Calculated properties

LiH2N (space group P-421m) | r2SCAN+D3(BJ) | volume per atom 7.1 Å³/atom; vs measured: LiH2N (I-4): volume 8.13 Å³/atom (diffraction)
SrRu2Ga3 (space group P6/mmm) | PET-MAD-S 1.6 (machine-learned potential) | E_f -0.41 eV per atom
GeCl4 (space group I-42m) | DD-r2SCANH | theoretical E_gap 8.34 eV
BaRuAs2 (space group R-3m) | r2SCAN | bulk resistivity × MFP, c direction 66.81 10⁻¹⁶ Ω m²